Calculated properties

crystal, symmetry, case, method, remark, result, experiment
rhombohedral ZrBaP2, R-3m, "(11-20) face, 9.8 Å thick film", TM, -, density of states within about 0.2 eV of the Fermi level 0.272 states/eV per atom, -
monoclinic ordered W0.5Mo0.5S0.5Se1.5, P2/m, "two-dimensional (2D) nanosheet, 2L", optB88-vdW, doubtful, electron effective mass 0.66 m_e, -
triclinic Al3In3P4Sb2, P1, "neutral V(In) defect (next to 3 P and 1 Sb), 48-atom cell, chemical potentials of the pure elements", HSE06 hybrid DFT, doubtful: it includes the strain energy of another functional's geometry, formation energy 2.76 eV, -
monoclinic AlSc2Ag3O6, C2/m, -, r2SCAN meta-GGA, -, mean distance from Al to its 6 nearest neighbours 1.932 Å; mean distance from Sc to its 6 nearest neighbours 2.116 Å, -
tetragonal RhTi2, I4/mmm, "W(Rh) defect, on 1 of 9 sublattice sites", SG4, -, substitution energy 2.09 eV, -
Zr2TiRuN4, P21/m, -, HSE06 hybrid DFT, doubtful: it includes the strain energy of another functional's geometry, formation energy -1.30 eV/atom, -
ordered Hf0.4Zr0.6S1.4Se0.6, -, two-dimensional (2D) nanosheet, TASK, -, ionization potential 6.42 eV, -
MgPd5Al4, P4/mmm, -, HSEsol, -, calculated band gap 0.00 eV, -
tetragonal AgPd5Y2, I4/mmm, "neutral Y(Pd) defect (next to 8 Pd and 4 Y), 32-atom cell, chemical potentials of the pure elements", r2SCAN meta-GGA, -, formation energy 1.66 eV, -
tetragonal FeHgC4N4S4, I-4, -, r2SCAN meta-GGA, -, lattice constant a 11.25 Å; lattice constant c 4.467 Å, -
tetragonal Ta3Si2, P4/mbm, -, r2SCAN meta-GGA, -, bulk modulus 224 GPa, -
hexagonal InAu6Mg, P-6m2, "neutral In(i) defect, 24-atom cell, chemical potentials of the pure elements", r²SCAN-L, doubtful: it includes the strain energy of another functional's geometry, formation energy 2.37 eV, -
rhombohedral AcNa2RbI6, R3, "Sr(Ac) defect, on 1 of 4 sublattice sites", r2SCAN meta-GGA, -, net spin moment of the cell 1 μB; largest spin moment on one atom 0.181 μB, -
rhombohedral Pd2Se3, R-3c, "(0001) face, 5.5 Å thick film", DFT-LDA, -, density of states within about 0.4 eV of the Fermi level 0.928 states/eV per atom, -
tin monosulfide, -, two-dimensional (2D) nanosheet, DFT (PBEsol), -, electron affinity 3.20 eV, -
InGaSb2, I-42d, "(110) surface, 13.4 Å film", HSE03, -, calculated band gap 0.93 eV, "bulk Ga0.5In0.5Sb (alloy, F-43m): band gap = 0.34 eV"
CdHg2S2Se, Cmc21, "(010) surface, 7.3 Å film", PET-MAD-S 1.6 (machine-learned potential), -, surface energy 0.23 J/m2, -
hexagonal GaPtSr, P-6m2, -, HSE06 hybrid DFT, -, density of states within about 0.4 eV of the Fermi level 0.503 states/eV per atom, -
orthorhombic Nb3B4, Immm, "(010) face, 6.6 Å thick film", HSE06 hybrid DFT, -, calculated band gap 0.00 eV, "bulk Nb3B4 (Immm): band gap = 0 eV (metallic, no gap)"
Co3Pd2Ni3, R3m, "(11-20) surface, 3.8 Å film", DFT (PBEsol), -, magnetic moment 1.07 μB/atom, -
tetragonal NiCo2W, I-4m2, "(100) face, 3.5 Å thick film", DFT (PBEsol), doubtful: this method may have relaxed the cell to another structure than the given one, magnetic moment 0.45 μB/atom, -
tetragonal Cr2ScYO8, I-4m2, -, PET-OMat-S (machine-learned potential), -, elastic constant C44 43.74 GPa; Poisson's ratio (Hill average) 0.333; longitudinal speed of sound in a polycrystal 6.953 km/s; transverse speed of sound in a polycrystal 3.483 km/s; elastic Debye temperature 497.7 K, -
orthorhombic NiScSi3, Cmmm, -, r2SCAN meta-GGA, -, lattice constant a 3.832 Å; lattice constant b 20.61 Å; lattice constant c 3.821 Å, -
Ta2MoO6, P42/mnm, "(001) surface, 4.3 Å film", r2SCAN meta-GGA, -, work function 3.34 eV, -
monoclinic AlZnNi4, C2/m, "(100) face, 3.8 Å thick film", HISS, -, calculated band gap 0.00 eV, -
tetragonal Al4NiRh3, P4/mmm, "neutral Al(Ni) defect, 32-atom cell, chemical potentials of the pure elements", HSE06 hybrid DFT, doubtful: it includes the strain energy of another functional's geometry, formation energy 1.78 eV, -
ZrNbAlC, P-6m2, "(11-20) surface, 7.9 Å film", HSE06 hybrid DFT, -, calculated band gap 0.00 eV, -
Ta4Mo, R-3m, "(10-11) surface, 11.5 Å film", EAM (force field), -, surface energy 2.69 J/m2, -
tetragonal AuNaC2, P4/mmm, "(110) face, 5.3 Å thick film", HSE06 hybrid DFT, -, electron affinity 3.16 eV, -
In4GaAs5, R3m, "(11-20) surface, 4.2 Å film", HSE06 hybrid DFT, -, calculated smallest direct gap 2.316 eV, "In0.8Ga0.2As (alloy, zinc blende, F-43m): band gap = 0.55 eV (film, 77 K, photoluminescence)"
cubic CuSrGe, P213, "(001) face, 12.9 Å thick film", PET-MAD-S 1.6 (machine-learned potential), -, surface energy 0.87 J/m2, -
orthorhombic red lead, Pbam, "Be(Pb) defect (site 2 of 2), on 1 of 12 sublattice sites", r²SCAN+rVV10, -, substitution energy -1.56 eV, -